Computed values

compound; symmetry; system; method; average volume per atom [Å³ per atom]; measured
GaAl2P3; P3m1, trigonal; -; LAK; 21; -
PNbS4; I-4, tetragonal; -; PBEsol; 25; -
wurtzite InSb; P63mc, hexagonal; -; r2SCAN+D3(BJ); 35; InSb (F-43m): volume 33.98 Å³/atom (diffraction)
NbMoO4; C2/m; +2.4% biaxial strain in the (010) plane; PBEsol; 12; -
Ti2PbSnO6; R-3, rhombohedral; -; PBEsol; 15; -
TaNb5As2P4; Imm2, orthorhombic; +0.5% strain applied along the [001] axis; PBEsol; 16; -
HfCoNiSi2; Cmme, orthorhombic; -; MACE-MPA-0 (machine-learned potential); 14; -
TiNiCuAl; P4mm; -1.2% biaxial strain in the (001) plane; MACE-MPA-0 (machine-learned potential); 13; -
zinc-blende ScN; F-43m, cubic; -; LDA; 14; ScN (Fm-3m): volume 11.39 Å³/atom (diffraction)
Ta3Al5; Pmmm, orthorhombic; biaxial ε∥ = +2.4%, (010) plane; PBE; 17; -
LuCo4B; P6/mmm; spins ferromagnetic; PBEsol; 12; -
ZnGeN2; Pmc21; -; PET-OMat-S (machine-learned potential); 12; ZnGeN2 (Pna21): volume 11.40 Å³/atom (diffraction)
Sn3SiGe4; Cm; -; PBE; 28; -
WTiO4; Cmmm, orthorhombic; +3% strain applied along the [001] axis; PBEsol; 11; -
51R-SiC; R3m, rhombohedral; biaxial ε∥ = +1%, (0001) plane; Tersoff (force field); 10; unstrained SiC (51-layer polytype, R3m): volume 10.34 Å³/atom (diffraction)
ilmenite-type LiNbO3; R-3, rhombohedral; external pressure of 4 GPa; AM05; 11; LiNbO3 (R-3) at ambient pressure: volume 11.26 Å³/atom (diffraction)